Relaxed structures from a DFT study of Sr on Nb's site in LiNbO3 (R3c)

They can include metastable forms and reference structures, such as a clean host or a free molecule. Learned potentials proposed many of the starting structures, and made any amorphous part.

A periodic cell (Li16Nb15O48Sr, charge -1), relaxed in HSE06 with forces of up to 0.15 eV/Å left:
80
Lattice="-5.1376 -8.8986 0 -10.2753 0 0 -5.1376 -2.9662 -9.2559" pbc="T T T"
Li -12.851 -7.461 -9.254
Li -15.412 -11.849 -9.212
Li -5.235 -3.009 -9.141
Nb -18.034 -10.492 -8.562
Nb -12.894 -10.342 -8.567
Nb -15.362 -5.994 -8.607
Nb -10.287 -5.938 -8.507
O -6.85 -2.851 -7.864
O -6.786 -6.228 -7.788
O -14.691 -4.517 -7.812
O -14.509 -10.595 -7.654
O -9.325 -10.456 -7.699
O -17.249 -8.909 -7.668
O -12.222 -8.834 -7.66
O -14.402 -7.3 -7.687
O -11.93 -6.114 -7.659
O -9.628 -4.401 -7.658
O -9.281 -7.212 -7.587
O -11.841 -2.812 -7.634
Li -7.704 -4.524 -7.299
Li -15.301 -8.948 -6.946
Li -10.352 -8.936 -6.892
Li -12.882 -4.4 -6.912
Nb -7.575 -7.619 -6.418
Nb -12.847 -7.373 -6.208
Nb -10.224 -2.997 -6.18
Sr -5.287 -3.098 -6.072
O -7.945 -5.729 -5.45
O -6.71 -4.968 -5.464
O -16.308 -7.682 -5.366
O -13.565 -5.875 -5.367
O -16.018 -10.364 -5.313
O -11.06 -9.958 -5.268
O -13.847 -8.702 -5.323
O -8.674 -8.622 -5.342
O -11.24 -7.449 -5.319
O -11.127 -4.337 -5.303
O -13.406 -3.191 -5.289
O -8.577 -3.117 -5.29
Li -12.87 -10.269 -4.633
Li -15.414 -6.094 -4.553
Li -12.816 -1.482 -4.612
Li -10.454 -5.936 -4.446
Nb -15.412 -8.914 -3.909
Nb -10.345 -8.918 -3.929
Nb -12.899 -4.344 -3.942
Nb -7.764 -4.372 -3.761
O -6.781 -9.111 -3.051
O -9.64 -7.255 -3.108
O -9.415 -4.596 -3.052
O -4.307 -4.62 -3.105
O -6.956 -2.859 -3.056
O -4.148 -1.309 -3.065
O -14.816 -7.352 -3.038
O -11.855 -5.762 -3.033
O -9.251 -1.304 -3.027
O -11.931 -9.027 -2.902
O -6.787 -5.711 -2.924
O -12.212 -2.937 -2.919
Li -12.868 -7.333 -2.37
Li -7.783 -7.386 -2.333
Li -10.333 -2.973 -2.267
Li -5.09 -2.941 -2.245
Nb -10.348 -6.008 -1.652
Nb -5.133 -5.918 -1.58
Nb -7.692 -1.451 -1.588
Nb -2.585 -1.45 -1.598
O -8.411 -8.821 -0.792
O -8.668 -6.148 -0.756
O -10.897 -4.415 -0.796
O -8.683 -2.842 -0.812
O -13.541 -8.872 -0.673
O -11.301 -7.288 -0.721
O -6.135 -7.211 -0.729
O -13.756 -6.108 -0.746
O -5.755 -4.383 -0.686
O -3.607 -2.762 -0.707
O -11.236 -1.681 -0.732
O -6.095 -1.676 -0.677
Li -12.784 -4.386 -0.187

A periodic cell (Li16Nb15O48Sr, charge -2, net moment 1 μB), relaxed in HSE06 with forces of up to 0.18 eV/Å left:
80
Lattice="-5.1376 -8.8986 0 -10.2753 0 0 -5.1376 -2.9662 -9.2559" pbc="T T T"
Li -15.434 -11.847 -9.24
Li -5.191 -2.983 -9.143
Nb -12.893 -10.354 -8.571
Nb -15.389 -5.977 -8.585
Nb -17.996 -10.39 -8.539
Nb -10.285 -5.937 -8.522
O -9.334 -10.444 -7.76
O -14.672 -4.513 -7.821
O -6.869 -2.849 -7.842
O -14.521 -10.573 -7.67
O -17.312 -8.85 -7.657
O -12.228 -8.83 -7.674
O -14.423 -7.29 -7.675
O -6.797 -6.192 -7.737
O -11.933 -6.113 -7.674
O -9.629 -4.404 -7.671
O -11.834 -2.791 -7.652
O -9.304 -7.242 -7.637
Li -15.383 -8.92 -6.965
Li -7.705 -4.5 -7.047
Li -10.338 -8.922 -6.922
Li -12.864 -4.395 -6.934
Nb -7.662 -7.464 -6.28
Nb -12.832 -7.378 -6.215
Nb -10.247 -2.995 -6.204
Sr -5.21 -3.023 -6.11
O -8.679 -8.692 -5.353
O -13.541 -5.877 -5.371
O -8.329 -5.894 -5.352
O -6.487 -4.838 -5.385
O -16.016 -10.352 -5.322
O -11.1 -9.934 -5.28
O -13.849 -8.695 -5.321
O -16.341 -7.671 -5.343
O -11.229 -7.44 -5.327
O -11.122 -4.339 -5.318
O -13.359 -3.185 -5.282
O -8.589 -3.131 -5.346
Li -17.939 -10.361 -4.626
Li -12.881 -10.314 -4.638
Li -15.405 -6.051 -4.598
Li -10.304 -5.924 -4.52
Nb -15.408 -8.918 -3.914
Nb -10.35 -8.932 -3.93
Nb -12.877 -4.353 -3.945
Nb -7.729 -4.447 -3.84
O -6.777 -9.12 -3.05
O -9.641 -7.303 -3.086
O -9.393 -4.621 -3.063
O -4.279 -4.631 -3.097
O -6.983 -2.911 -3.096
O -4.154 -1.334 -3.07
O -14.805 -7.365 -3.041
O -11.836 -5.767 -3.049
O -9.257 -1.316 -3.035
O -11.934 -9.043 -2.905
O -6.783 -5.759 -2.906
O -12.187 -2.944 -2.911
Li -7.791 -7.411 -2.318
Li -12.85 -7.34 -2.337
Li -10.291 -3 -2.276
Li -5.117 -2.958 -2.27
Nb -10.33 -5.981 -1.676
Nb -5.145 -5.928 -1.591
Nb -7.708 -1.453 -1.587
Nb -2.58 -1.47 -1.598
O -8.406 -8.833 -0.796
O -13.752 -6.113 -0.768
O -8.665 -6.149 -0.767
O -10.902 -4.414 -0.781
O -8.694 -2.845 -0.805
O -13.512 -8.881 -0.68
O -11.298 -7.263 -0.735
O -6.121 -7.228 -0.717
O -5.763 -4.395 -0.705
O -3.599 -2.779 -0.712
O -11.235 -1.671 -0.722
O -6.085 -1.695 -0.703
Li -12.796 -4.42 -0.074
Li -7.723 -4.493 -0.018

A periodic cell (Li16Nb15O48Sr, charge -3), relaxed in HSE06 with forces of up to 0.17 eV/Å left:
80
Lattice="-5.1376 -8.8986 0 -10.2753 0 0 -5.1376 -2.9662 -9.2559" pbc="T T T"
Li -5.14 -2.966 -9.162
Nb -17.947 -10.353 -8.565
Nb -12.884 -10.364 -8.564
Nb -15.403 -5.977 -8.563
Nb -10.273 -5.931 -8.527
O -9.316 -10.425 -7.829
O -14.642 -4.522 -7.824
O -6.864 -2.855 -7.83
O -14.514 -10.567 -7.672
O -17.302 -8.846 -7.671
O -12.22 -8.832 -7.673
O -14.424 -7.292 -7.667
O -9.297 -7.267 -7.668
O -6.793 -6.173 -7.676
O -11.92 -6.121 -7.671
O -9.609 -4.419 -7.667
O -11.812 -2.797 -7.671
Li -15.411 -8.904 -6.958
Li -10.318 -8.927 -6.939
Li -7.659 -4.478 -6.943
Li -12.84 -4.401 -6.937
Nb -12.826 -7.38 -6.212
Nb -7.746 -7.414 -6.214
Nb -10.259 -3 -6.212
Sr -5.134 -2.965 -6.15
O -8.698 -8.777 -5.367
O -13.53 -5.879 -5.368
O -8.607 -3.141 -5.358
O -16.014 -10.351 -5.327
O -11.133 -9.942 -5.273
O -13.858 -8.694 -5.326
O -16.376 -7.652 -5.317
O -11.231 -7.452 -5.321
O -8.484 -5.997 -5.331
O -6.378 -4.666 -5.276
O -11.116 -4.352 -5.331
O -13.317 -3.183 -5.27
Li -17.924 -10.358 -4.622
Li -12.889 -10.338 -4.62
Li -15.427 -5.989 -4.618
Li -10.273 -5.934 -4.535
Nb -10.34 -8.956 -3.932
Nb -15.412 -8.897 -3.923
Nb -7.624 -4.473 -3.934
Nb -12.859 -4.362 -3.931
O -9.638 -7.356 -3.063
O -11.823 -5.774 -3.061
O -9.362 -4.679 -3.065
O -4.245 -4.627 -3.068
O -7.019 -2.912 -3.06
O -4.151 -1.368 -3.066
O -6.777 -9.126 -3.043
O -14.784 -7.37 -3.041
O -9.267 -1.308 -3.039
O -11.923 -9.059 -2.904
O -6.747 -5.794 -2.904
O -12.154 -2.952 -2.899
Li -12.811 -7.353 -2.308
Li -7.779 -7.417 -2.309
Li -10.232 -3.032 -2.307
Li -5.135 -2.969 -2.282
Nb -10.278 -5.935 -1.716
Nb -5.144 -5.935 -1.597
Nb -7.708 -1.476 -1.595
Nb -2.565 -1.483 -1.595
O -8.397 -8.847 -0.791
O -11.287 -7.237 -0.765
O -8.645 -6.161 -0.762
O -13.738 -6.106 -0.788
O -10.894 -4.41 -0.764
O -8.699 -2.85 -0.793
O -13.497 -8.891 -0.704
O -6.106 -7.243 -0.71
O -5.763 -4.404 -0.707
O -3.585 -2.79 -0.707
O -11.232 -1.667 -0.7
O -6.075 -1.706 -0.697
Li -10.302 -8.861 -0.022
Li -7.722 -4.491 -0.027
Li -12.797 -4.443 -0.026

A periodic cell (Li16Nb15O48Sr, charge -2, net moment 1 μB), relaxed in HSE06 with forces of up to 0.24 eV/Å left:
80
Lattice="-5.1376 -8.8986 0 -10.2753 0 0 -5.1376 -2.9662 -9.2559" pbc="T T T"
Li -17.961 -7.411 -9.254
Li -5.128 -2.934 -9.147
Nb -17.934 -10.357 -8.574
Nb -12.896 -10.382 -8.577
Nb -15.413 -5.938 -8.535
Nb -10.276 -5.925 -8.527
O -9.308 -10.437 -7.843
O -14.66 -4.501 -7.765
O -6.852 -2.843 -7.819
O -14.516 -10.575 -7.675
O -17.309 -8.847 -7.664
O -12.235 -8.822 -7.724
O -14.429 -7.285 -7.651
O -9.282 -7.265 -7.674
O -6.787 -6.166 -7.652
O -9.604 -4.421 -7.671
O -11.809 -2.803 -7.673
O -11.905 -6.138 -7.648
Li -10.29 -8.895 -7.064
Li -15.437 -8.925 -6.959
Li -7.656 -4.462 -6.939
Li -12.835 -4.409 -6.926
Nb -12.891 -7.44 -6.262
Nb -7.756 -7.43 -6.21
Nb -10.263 -3.006 -6.214
Sr -5.147 -2.889 -6.113
O -11.248 -9.791 -5.381
O -8.716 -8.803 -5.364
O -13.475 -5.936 -5.361
O -8.607 -3.149 -5.365
O -16.023 -10.366 -5.321
O -13.895 -8.717 -5.349
O -16.386 -7.66 -5.311
O -11.227 -7.629 -5.322
O -8.48 -6.009 -5.314
O -6.362 -4.646 -5.282
O -11.114 -4.373 -5.336
O -13.326 -3.218 -5.274
Li -17.92 -10.381 -4.639
Li -12.978 -10.355 -4.605
Li -15.417 -5.986 -4.623
Li -10.277 -5.938 -4.543
Nb -15.435 -8.896 -3.915
Nb -7.616 -4.475 -3.943
Nb -12.837 -4.375 -3.925
Nb -10.266 -8.88 -3.841
O -11.782 -5.804 -3.079
O -4.222 -4.65 -3.076
O -7.013 -2.889 -3.093
O -4.174 -1.404 -3.108
O -6.793 -9.137 -3.039
O -14.785 -7.38 -3.047
O -9.572 -7.371 -3.045
O -9.359 -4.682 -3.045
O -9.254 -1.3 -3.043
O -11.871 -9.052 -2.905
O -6.737 -5.783 -2.91
O -12.143 -2.954 -2.898
Li -12.803 -7.354 -2.314
Li -7.721 -7.397 -2.268
Li -10.213 -3.008 -2.324
Li -5.138 -2.995 -2.277
Nb -10.291 -5.865 -1.674
Nb -5.131 -5.937 -1.599
Nb -7.707 -1.488 -1.597
Nb -2.543 -1.5 -1.585
O -8.398 -8.854 -0.803
O -11.273 -7.228 -0.769
O -13.73 -6.111 -0.79
O -8.654 -6.15 -0.764
O -8.704 -2.839 -0.771
O -13.478 -8.893 -0.716
O -6.112 -7.246 -0.726
O -10.923 -4.387 -0.734
O -5.749 -4.403 -0.714
O -3.575 -2.792 -0.713
O -11.221 -1.658 -0.677
O -6.072 -1.719 -0.698
Li -10.304 -8.865 -0.021
Li -7.704 -4.498 -0.048

A periodic cell (Li16Nb15O48Sr, charge +3), relaxed in DD-RSH-CAM with forces of up to 0.13 eV/Å left:
80
Lattice="-5.1376 -8.8986 0 -10.2753 0 0 -5.1376 -2.9662 -9.2559" pbc="T T T"
Li -5.151 -2.968 -9.169
Nb -18.02 -10.429 -8.612
Nb -12.797 -10.377 -8.614
Nb -15.448 -5.884 -8.614
Nb -10.283 -5.926 -8.465
O -9.315 -10.454 -7.75
O -14.691 -4.505 -7.756
O -6.848 -2.827 -7.755
O -14.516 -10.546 -7.662
O -17.301 -8.854 -7.665
O -12.278 -8.848 -7.738
O -14.45 -7.289 -7.659
O -6.76 -6.199 -7.737
O -11.814 -2.743 -7.734
O -11.883 -6.204 -7.553
O -9.254 -7.181 -7.548
O -9.717 -4.413 -7.548
Li -10.324 -8.843 -7.167
Li -7.735 -4.505 -7.168
Li -12.789 -4.442 -7.17
Li -15.423 -8.897 -6.992
Nb -7.597 -7.617 -6.363
Nb -13.09 -7.414 -6.358
Nb -10.167 -2.756 -6.358
Sr -5.144 -2.962 -6.077
O -11.178 -9.559 -5.404
O -11.264 -8.121 -5.439
O -7.894 -5.678 -5.442
O -6.691 -4.888 -5.406
O -11.687 -4 -5.44
O -12.974 -3.354 -5.406
O -16.041 -10.304 -5.341
O -13.902 -8.731 -5.343
O -8.657 -8.647 -5.287
O -16.334 -7.669 -5.336
O -13.459 -5.985 -5.288
O -8.741 -3.157 -5.287
Li -17.826 -10.331 -4.554
Li -12.974 -10.262 -4.553
Li -15.468 -6.094 -4.561
Li -10.297 -5.922 -4.323
Nb -15.422 -8.894 -3.886
Nb -10.2 -8.884 -3.746
Nb -12.885 -4.524 -3.743
Nb -7.769 -4.383 -3.748
O -9.589 -7.278 -3.092
O -11.802 -5.859 -3.088
O -9.464 -4.653 -3.092
O -4.347 -4.632 -3.122
O -6.995 -2.826 -3.118
O -4.104 -1.438 -3.127
O -6.775 -9.2 -3.033
O -14.866 -7.34 -3.03
O -9.214 -1.258 -3.028
O -11.795 -9.068 -2.868
O -6.814 -5.671 -2.868
O -12.247 -3.057 -2.865
Li -12.85 -7.433 -2.335
Li -7.703 -7.396 -2.34
Li -10.303 -2.96 -2.338
Li -5.146 -2.966 -2.192
Nb -5.148 -5.921 -1.565
Nb -7.71 -1.487 -1.567
Nb -2.588 -1.48 -1.566
Nb -10.284 -5.932 -1.547
O -8.411 -8.853 -0.792
O -13.755 -6.099 -0.791
O -10.913 -4.408 -0.751
O -8.697 -2.843 -0.795
O -13.486 -8.857 -0.709
O -11.285 -7.237 -0.746
O -6.148 -7.242 -0.711
O -8.652 -6.147 -0.749
O -3.609 -2.738 -0.655
O -11.225 -1.692 -0.706
O -5.72 -4.418 -0.65
O -6.12 -1.744 -0.645
Li -10.354 -8.884 -0.063
Li -7.687 -4.509 -0.066
Li -12.809 -4.396 -0.069

A periodic cell (Li16Nb15O48Sr, charge +2, net moment 1 μB), relaxed in DD-RSH-CAM with forces of up to 0.22 eV/Å left:
80
Lattice="-5.1376 -8.8986 0 -10.2753 0 0 -5.1376 -2.9662 -9.2559" pbc="T T T"
Li -12.804 -7.435 -9.208
Li -15.425 -3.051 -9.199
Nb -18.025 -10.431 -8.629
Nb -12.737 -10.37 -8.579
Nb -15.352 -5.989 -8.602
Nb -10.261 -5.925 -8.509
O -14.628 -4.516 -7.874
O -6.723 -6.199 -7.753
O -6.831 -2.865 -7.777
O -11.802 -2.747 -7.76
O -9.278 -10.465 -7.725
O -17.265 -8.861 -7.689
O -14.351 -7.269 -7.666
O -14.477 -10.541 -7.649
O -12.19 -8.891 -7.629
O -9.222 -7.168 -7.606
O -11.887 -6.183 -7.637
O -9.706 -4.406 -7.59
Li -12.75 -4.454 -7.238
Li -7.724 -4.53 -7.225
Li -15.306 -8.842 -6.981
Li -10.264 -8.87 -6.949
Nb -7.567 -7.603 -6.416
Nb -10.171 -2.758 -6.381
Nb -12.872 -7.383 -6.201
Sr -5.077 -3.156 -6.135
O -7.879 -5.685 -5.47
O -11.693 -3.996 -5.46
O -16.03 -10.295 -5.361
O -8.688 -8.61 -5.371
O -16.319 -7.67 -5.362
O -6.688 -4.9 -5.411
O -12.959 -3.331 -5.428
O -11.137 -10.029 -5.313
O -13.852 -8.703 -5.329
O -11.223 -7.63 -5.305
O -13.52 -5.92 -5.295
O -8.774 -3.191 -5.292
Li -17.858 -10.288 -4.574
Li -12.965 -10.313 -4.58
Li -15.46 -6.12 -4.565
Li -10.426 -6.076 -4.378
Nb -15.411 -8.892 -3.915
Nb -10.284 -8.833 -3.851
Nb -12.901 -4.512 -3.757
Nb -7.791 -4.407 -3.761
O -4.147 -1.355 -3.191
O -6.774 -9.188 -3.068
O -9.597 -7.295 -3.059
O -11.848 -5.832 -3.055
O -9.481 -4.678 -3.106
O -4.362 -4.616 -3.122
O -7.03 -2.855 -3.111
O -9.23 -1.261 -3.053
O -14.876 -7.335 -3.045
O -11.846 -9.056 -2.91
O -6.831 -5.696 -2.881
O -12.263 -3.033 -2.896
Li -12.854 -7.419 -2.324
Li -7.718 -7.432 -2.339
Li -10.329 -2.968 -2.309
Li -5.141 -2.917 -2.232
Nb -10.247 -5.953 -1.559
Nb -5.153 -5.912 -1.578
Nb -7.709 -1.481 -1.603
Nb -2.569 -1.453 -1.59
O -8.38 -8.835 -0.793
O -11.269 -7.238 -0.762
O -13.764 -6.1 -0.799
O -10.894 -4.415 -0.769
O -8.699 -2.848 -0.845
O -13.487 -8.852 -0.727
O -6.133 -7.236 -0.703
O -8.642 -6.134 -0.697
O -5.732 -4.411 -0.672
O -3.63 -2.726 -0.705
O -11.247 -1.704 -0.739
O -6.121 -1.726 -0.687
Li -10.326 -8.886 -0.105
Li -12.794 -4.355 -0.119

A periodic cell (Li16Nb15O48Sr, charge +1), relaxed in DD-RSH-CAM:
80
Lattice="-5.1376 -8.8986 0 -10.2753 0 0 -5.1376 -2.9662 -9.2559" pbc="T T T"
Li -12.831 -7.419 -9.203
Li -15.432 -3.081 -9.176
Nb -18.026 -10.434 -8.621
Nb -12.735 -10.345 -8.572
Nb -15.36 -6.007 -8.633
Nb -10.263 -5.937 -8.499
O -14.66 -4.518 -7.894
O -6.747 -6.218 -7.775
O -6.829 -2.85 -7.768
O -11.787 -2.749 -7.761
O -9.278 -10.479 -7.713
O -17.262 -8.871 -7.691
O -14.364 -7.264 -7.686
O -11.913 -6.158 -7.658
O -14.475 -10.532 -7.642
O -12.204 -8.867 -7.619
O -9.251 -7.182 -7.586
O -9.7 -4.413 -7.579
Li -7.705 -4.533 -7.249
Li -12.788 -4.438 -7.234
Li -15.285 -8.827 -6.974
Li -10.318 -8.941 -6.869
Nb -7.562 -7.607 -6.421
Nb -10.157 -2.757 -6.378
Nb -12.854 -7.337 -6.184
Sr -5.098 -3.146 -6.091
O -7.9 -5.699 -5.469
O -11.686 -3.986 -5.455
O -16.015 -10.292 -5.355
O -16.313 -7.668 -5.371
O -6.707 -4.906 -5.428
O -12.952 -3.307 -5.442
O -10.986 -10.023 -5.27
O -13.838 -8.675 -5.322
O -8.663 -8.595 -5.348
O -11.252 -7.468 -5.295
O -13.577 -5.864 -5.309
O -8.75 -3.178 -5.296
Li -17.851 -10.291 -4.553
Li -12.831 -10.267 -4.639
Li -15.465 -6.111 -4.575
Li -10.384 -6.083 -4.365
Nb -10.327 -8.958 -3.944
Nb -15.392 -8.896 -3.909
Nb -12.911 -4.509 -3.766
Nb -7.793 -4.407 -3.761
O -6.759 -9.168 -3.058
O -9.646 -7.293 -3.069
O -9.482 -4.676 -3.125
O -4.37 -4.601 -3.112
O -7.025 -2.88 -3.088
O -4.101 -1.332 -3.095
O -14.858 -7.33 -3.039
O -11.88 -5.819 -3.041
O -9.242 -1.274 -3.045
O -11.889 -9.082 -2.924
O -6.825 -5.711 -2.893
O -12.275 -3.027 -2.907
Li -7.773 -7.448 -2.41
Li -12.845 -7.433 -2.336
Li -10.346 -2.992 -2.297
Li -5.133 -2.908 -2.228
Nb -10.232 -6.022 -1.6
Nb -5.158 -5.915 -1.576
Nb -7.702 -1.474 -1.608
Nb -2.595 -1.446 -1.587
O -8.693 -2.851 -0.851
O -8.377 -8.836 -0.757
O -11.283 -7.259 -0.761
O -13.767 -6.101 -0.788
O -10.868 -4.438 -0.806
O -11.251 -1.721 -0.758
O -13.495 -8.856 -0.721
O -6.121 -7.235 -0.69
O -8.629 -6.153 -0.705
O -5.74 -4.416 -0.67
O -3.629 -2.737 -0.686
O -6.116 -1.721 -0.689
Li -12.763 -4.372 -0.156
Li -10.329 -8.891 -0.114

A periodic cell (Li16Nb15O48Sr, charge -1), relaxed in DD-RSH-CAM:
80
Lattice="-5.1376 -8.8986 0 -10.2753 0 0 -5.1376 -2.9662 -9.2559" pbc="T T T"
Li -12.847 -7.464 -9.254
Li -15.412 -11.849 -9.214
Li -5.243 -3.016 -9.154
Nb -18.028 -10.489 -8.562
Nb -12.9 -10.343 -8.572
Nb -15.359 -5.999 -8.61
Nb -10.284 -5.938 -8.508
O -6.859 -2.845 -7.882
O -6.768 -6.232 -7.779
O -14.697 -4.527 -7.829
O -14.502 -10.606 -7.655
O -9.313 -10.46 -7.715
O -17.273 -8.901 -7.659
O -12.24 -8.848 -7.652
O -14.395 -7.288 -7.689
O -11.912 -6.14 -7.657
O -9.645 -4.4 -7.658
O -9.263 -7.183 -7.591
O -11.843 -2.793 -7.628
Li -7.709 -4.526 -7.306
Li -15.296 -8.953 -6.952
Li -10.354 -8.941 -6.89
Li -12.882 -4.4 -6.91
Nb -7.573 -7.611 -6.416
Nb -12.846 -7.374 -6.209
Nb -10.224 -3.001 -6.175
Sr -5.284 -3.093 -6.104
O -7.912 -5.719 -5.45
O -16.319 -7.694 -5.367
O -13.544 -5.882 -5.364
O -6.704 -4.953 -5.449
O -15.999 -10.368 -5.312
O -11.04 -9.965 -5.251
O -13.852 -8.688 -5.323
O -8.679 -8.592 -5.348
O -11.258 -7.467 -5.311
O -11.129 -4.32 -5.298
O -13.423 -3.207 -5.271
O -8.59 -3.127 -5.286
Li -12.867 -10.261 -4.641
Li -15.408 -6.106 -4.559
Li -12.811 -1.495 -4.614
Li -10.491 -5.942 -4.445
Nb -15.412 -8.916 -3.911
Nb -10.342 -8.919 -3.924
Nb -12.904 -4.345 -3.936
Nb -7.764 -4.375 -3.761
O -6.766 -9.134 -3.054
O -9.663 -7.256 -3.1
O -4.288 -4.636 -3.092
O -4.14 -1.287 -3.062
O -14.843 -7.352 -3.045
O -11.848 -5.749 -3.029
O -9.4 -4.611 -3.046
O -6.982 -2.863 -3.048
O -9.24 -1.276 -3.026
O -11.913 -9.038 -2.898
O -6.782 -5.689 -2.916
O -12.231 -2.945 -2.914
Li -12.866 -7.33 -2.382
Li -7.79 -7.379 -2.333
Li -10.34 -2.981 -2.27
Li -5.093 -2.941 -2.245
Nb -10.347 -6.005 -1.653
Nb -5.136 -5.92 -1.577
Nb -7.692 -1.454 -1.588
Nb -2.584 -1.447 -1.6
O -8.395 -8.822 -0.801
O -8.683 -6.162 -0.751
O -13.765 -6.125 -0.756
O -10.885 -4.417 -0.794
O -8.694 -2.826 -0.819
O -13.513 -8.875 -0.67
O -11.305 -7.262 -0.714
O -6.143 -7.19 -0.728
O -5.729 -4.386 -0.681
O -3.614 -2.739 -0.707
O -11.251 -1.696 -0.735
O -6.108 -1.693 -0.676
Li -12.781 -4.379 -0.195

A periodic cell (Li16Nb15O48Sr, charge -2, net moment 1 μB), relaxed in DD-RSH-CAM:
80
Lattice="-5.1376 -8.8986 0 -10.2753 0 0 -5.1376 -2.9662 -9.2559" pbc="T T T"
Li -15.437 -11.854 -9.237
Li -5.197 -2.989 -9.168
Nb -12.91 -10.35 -8.575
Nb -15.388 -5.989 -8.582
Nb -17.977 -10.365 -8.536
Nb -10.286 -5.935 -8.539
O -6.883 -2.844 -7.871
O -9.326 -10.425 -7.8
O -14.669 -4.524 -7.847
O -14.522 -10.584 -7.674
O -17.332 -8.84 -7.655
O -12.242 -8.85 -7.661
O -14.41 -7.281 -7.678
O -11.915 -6.153 -7.678
O -6.773 -6.185 -7.712
O -9.665 -4.398 -7.678
O -9.278 -7.202 -7.643
O -11.846 -2.771 -7.636
Li -7.72 -4.489 -7.055
Li -15.385 -8.917 -6.967
Li -10.332 -8.906 -6.917
Li -12.861 -4.406 -6.935
Nb -7.685 -7.434 -6.252
Nb -12.832 -7.385 -6.216
Nb -10.246 -3.001 -6.206
Sr -5.181 -2.977 -6.186
O -8.697 -8.677 -5.354
O -13.509 -5.882 -5.37
O -8.594 -3.163 -5.362
O -15.993 -10.36 -5.322
O -11.084 -9.951 -5.251
O -13.853 -8.685 -5.326
O -16.353 -7.68 -5.344
O -11.243 -7.465 -5.328
O -8.284 -5.888 -5.345
O -6.374 -4.782 -5.346
O -11.127 -4.322 -5.314
O -13.382 -3.195 -5.253
Li -17.927 -10.378 -4.623
Li -12.875 -10.314 -4.645
Li -15.37 -6.081 -4.596
Li -10.329 -5.944 -4.541
Nb -15.413 -8.917 -3.928
Nb -10.348 -8.94 -3.919
Nb -12.884 -4.356 -3.93
Nb -7.752 -4.463 -3.835
O -6.762 -9.154 -3.056
O -14.839 -7.361 -3.055
O -9.663 -7.298 -3.073
O -4.258 -4.649 -3.082
O -7.021 -2.929 -3.101
O -4.148 -1.315 -3.06
O -11.825 -5.759 -3.036
O -9.389 -4.629 -3.041
O -9.244 -1.28 -3.039
O -11.916 -9.054 -2.898
O -6.787 -5.738 -2.905
O -12.202 -2.955 -2.905
Li -7.807 -7.399 -2.307
Li -12.85 -7.343 -2.341
Li -10.306 -3.007 -2.257
Li -5.135 -2.963 -2.265
Nb -10.344 -5.984 -1.676
Nb -5.141 -5.934 -1.593
Nb -7.721 -1.453 -1.589
Nb -2.579 -1.468 -1.597
O -8.389 -8.831 -0.812
O -8.683 -6.166 -0.759
O -13.76 -6.132 -0.785
O -10.891 -4.42 -0.768
O -8.714 -2.831 -0.819
O -13.487 -8.89 -0.682
O -11.307 -7.247 -0.725
O -6.135 -7.207 -0.725
O -5.736 -4.402 -0.705
O -3.608 -2.755 -0.71
O -11.25 -1.688 -0.724
O -6.105 -1.722 -0.706
Li -12.793 -4.409 -0.053
Li -7.724 -4.493 -0.015

A periodic cell (Li16Nb15O48Sr, charge -3), relaxed in DD-RSH-CAM with forces of up to 0.22 eV/Å left:
80
Lattice="-5.1376 -8.8986 0 -10.2753 0 0 -5.1376 -2.9662 -9.2559" pbc="T T T"
Li -5.14 -2.965 -9.173
Nb -12.894 -10.36 -8.564
Nb -17.939 -10.346 -8.565
Nb -15.401 -5.987 -8.564
Nb -10.273 -5.932 -8.532
O -9.302 -10.434 -7.839
O -14.657 -4.529 -7.834
O -6.864 -2.839 -7.84
O -14.508 -10.58 -7.674
O -17.317 -8.844 -7.672
O -12.236 -8.841 -7.665
O -14.415 -7.279 -7.669
O -9.285 -7.242 -7.663
O -6.777 -6.182 -7.668
O -11.905 -6.142 -7.665
O -9.636 -4.42 -7.662
O -11.813 -2.779 -7.664
Li -15.411 -8.904 -6.966
Li -10.316 -8.929 -6.942
Li -7.658 -4.475 -6.946
Li -12.843 -4.402 -6.94
Nb -12.831 -7.383 -6.21
Nb -7.742 -7.419 -6.211
Nb -10.257 -2.993 -6.209
Sr -5.136 -2.964 -6.171
O -8.703 -8.763 -5.366
O -13.514 -5.88 -5.366
O -8.615 -3.154 -5.358
O -15.999 -10.353 -5.324
O -11.109 -9.959 -5.262
O -13.863 -8.679 -5.323
O -16.385 -7.665 -5.315
O -11.247 -7.468 -5.316
O -8.463 -6.003 -5.325
O -6.375 -4.639 -5.264
O -11.123 -4.331 -5.325
O -13.345 -3.195 -5.258
Li -17.925 -10.365 -4.631
Li -12.883 -10.336 -4.63
Li -15.433 -5.985 -4.627
Li -10.273 -5.934 -4.55
Nb -10.336 -8.965 -3.925
Nb -15.412 -8.898 -3.925
Nb -7.62 -4.464 -3.925
Nb -12.868 -4.362 -3.922
O -9.655 -7.355 -3.064
O -11.814 -5.761 -3.062
O -9.355 -4.694 -3.066
O -4.233 -4.642 -3.06
O -7.037 -2.915 -3.054
O -4.144 -1.349 -3.058
O -6.764 -9.148 -3.044
O -14.81 -7.371 -3.042
O -9.254 -1.286 -3.04
O -11.905 -9.074 -2.898
O -6.743 -5.771 -2.899
O -12.176 -2.959 -2.894
Li -12.805 -7.353 -2.317
Li -7.782 -7.411 -2.318
Li -10.236 -3.037 -2.316
Li -5.135 -2.969 -2.283
Nb -10.278 -5.933 -1.72
Nb -5.143 -5.935 -1.591
Nb -7.709 -1.478 -1.591
Nb -2.564 -1.483 -1.591
O -8.379 -8.842 -0.799
O -11.294 -7.222 -0.764
O -8.654 -6.174 -0.761
O -13.744 -6.124 -0.796
O -10.879 -4.411 -0.763
O -8.71 -2.837 -0.8
O -13.473 -8.895 -0.701
O -6.115 -7.222 -0.706
O -5.74 -4.407 -0.703
O -3.593 -2.768 -0.703
O -11.246 -1.685 -0.697
O -6.089 -1.724 -0.694
Li -10.303 -8.861 -0.027
Li -7.721 -4.491 -0.032
Li -12.797 -4.441 -0.031
